Simulation summary

Tl4Bi intermetallic (space group P-3m1, trigonal) | PET-OMat-S (machine-learned potential) | atomic volume 32 Å³/atom
Zr2Nb4C3 (space group P-3m1) | HSE | atomic volume 15 Å³/atom
ordered Mg0.5Zn0.5Te (space group Pmc21, orthorhombic), (100) plane strained biaxially by -1.2% | r2SCAN+D3(BJ)-ATM | average electronic part of the relative permittivity 6.174 | static refractive index n(0) averaged over directions 2.485
Sn2GeSSe5 (space group P3m1, trigonal) | PET-MAD-S 1.6+D3(BJ) (machine-learned potential) | elastic stiffness c44 9.16 GPa | Poisson's ratio νH in the Hill approximation 0.296
ordered AlSi0.25Ge0.75P (space group Cm, monoclinic) | GGA-PBEsol (remark: doubtful) | static dielectric constant 13
ordered LaZn0.5Cd1.5 (space group P-6m2, hexagonal) | PET-OMat-S (machine-learned potential) | isotropic shear modulus μ (Hill approximation) 19.87 GPa | E_VRH 52.00 GPa | maximum zone-centre phonon frequency ω_max of the modelled cell 142.4 cm⁻¹ | enthalpy of mixing ΔH_mix from the P6/mmm end members LaCd2 and LaZn2 19.26 meV atom⁻¹ | Poisson's ratio νH in the Hill approximation 0.308 | polycrystalline longitudinal elastic wave velocity vl 3.176 km/s
gallium antimonide-I, (110) plane strained biaxially by +3% | PET-OMat-S+D3(BJ) (machine-learned potential) | atomic volume 30 Å³/atom
BaCa2PSb (space group P4mm, tetragonal) | M06-SX | computed energy band gap 2.2 eV
LiO (space group C2/m), -3.6% uniaxial strain along [010] | GGA-PBEsol | lowest q = 0 optical phonon frequency ν_opt (minus sign if imaginary) 217.1 cm⁻¹ | lattice thermal conductivity at 300 K, averaged over x, y and z 12.72 W/(m K) | average lattice thermal conductivity of the isotopically pure crystal at 300 K 12.83 W/(m K)
ordered Sn0.25Ge0.5Si0.25O2 (space group P-4, tetragonal) | r²SCAN | static dielectric constant 5
Zr4CuPd3Al4 intermetallic (space group P2/m, monoclinic) | EAM (force field) | bulk elastic modulus 133 GPa
lanthanum osmium silicide LaOsSi3 (space group I4mm, tetragonal), (001) plane strained biaxially by -2% | GGA-PBEsol (remark: without LO-TO splitting) | highest phonon wavenumber at q = 0 (without LO–TO splitting) 418 cm⁻¹
lithium iron fluoride LiFeF6 (space group P312, trigonal) | HSE | atomic volume 12 Å³/atom
MoPt2-type VNi2 | HSE12s | lowest q = 0 optical phonon frequency ν_opt (minus sign if imaginary) 175.7 cm⁻¹
ordered CuSn0.5Si0.5O3 (space group Pmm2, orthorhombic), at the lattice parameters of Cu2SnGeO6 | LDA+U | largest local magnetic moment (spin contribution) 0.661 μ_B
Ag2SiTeO6 (space group R3, rhombohedral) | r²SCAN (remark: without LO-TO splitting) | highest phonon wavenumber at q = 0 (without LO–TO splitting) 729 cm⁻¹
tungsten monohydride (WH) (space group P63/mmc, hexagonal), (0001) plane strained biaxially by -3% | HISS+SOC | N(E) within ~0.2 eV of EF 0.251 states/eV per atom | average Fermi velocity 4.643 10⁵ m/s | strain energy per atom 34.10 meV atom⁻¹ | average in-plane stress (σxx + σyy)/2 (tensile > 0) -22.43 GPa
VRuCoSi3 (space group R3m), at 6 GPa | DFT-LDA | atomic volume 13 Å³/atom
Ta4C2PS (space group P-6m2), on the lattice of V4C2PS | HSE | N(E) within ~0.2 eV of EF 0.282 states/eV per atom
sodium scandium telluride NaScTe2 (space group P-3m1, trigonal) | r²SCAN | atomic volume 29 Å³/atom
Na3Sr3AsSb2 (space group P-62m, hexagonal) | vdW-DF2 (remark: without LO-TO splitting) | highest phonon wavenumber at q = 0 (without LO–TO splitting) 180 cm⁻¹
In2S2Se (space group I41md) | GGA-PBEsol | atomic volume 30 Å³/atom
Ti3Mn intermetallic (space group Immm, orthorhombic) | r²SCAN | lowest q = 0 optical phonon frequency ν_opt (minus sign if imaginary) 86.44 cm⁻¹
YGa4AlAs6 (space group P3m1) | r²SCAN | crystal density 4.784 g/cc | average distance from each atom to its closest neighbor 2.488 Å | a 4.056 Å | c-axis lattice parameter 20.57 Å | first-shell ⟨d⟩ at the As site 2.503 Å
ordered Mg0.4Zn0.6S (space group R3m, rhombohedral), strained +2.25% in shear between [1-100] and [11-20] | GGA-PBEsol | computed energy band gap 2.2 eV
Sr2Mn2OTe2F2 (space group I4/mmm, tetragonal), ε_[110] = -0.5%, uniaxial | GGA-PBEsol | atomic volume 19 Å³/atom
orthorhombic chromium monoboride, strained +1.2% in shear between [100] and [010] | r²SCAN | lowest q = 0 optical phonon frequency ν_opt (minus sign if imaginary) 287.6 cm⁻¹
SrPtCuZn intermetallic (space group R3m, rhombohedral) | SG4 | atomic volume 21 Å³/atom
ellisite (Tl3AsS3) (space group R3m, rhombohedral) | r²SCAN | atomic volume 28 Å³/atom [observed: volume 26.41 Å³/atom (diffraction)]
strontium stannate (SrSnO3) (space group C2/m, monoclinic) | rigid-ion Morse (force field) (remark: doubtful: it relaxed to a cell whose proportions differ from the given one's by over 8%) | atomic volume 15 Å³/atom [observed: SrSnO3 (Pnma): volume 13.07 Å³/atom (diffraction)]
ordered Rb0.5K0.5S0.5Se0.5 (space group P3m1, trigonal) | r2SCAN+D3(BJ)-ATM | atomic volume 34 Å³/atom
NaAu3TiTe4 (space group P-43m) | SCAN | hole effective mass (harmonic mean over directions) 0.269 m_e